r²SCAN+SOC predicts that AuIn2 (Fm-3m) (+1.6% uniaxial strain along [111]) has a volume of 23.5 Å³/atom. In experiments on unstrained AuIn2 (Fm-3m), the volume is 22.91 Å³/atom (diffraction).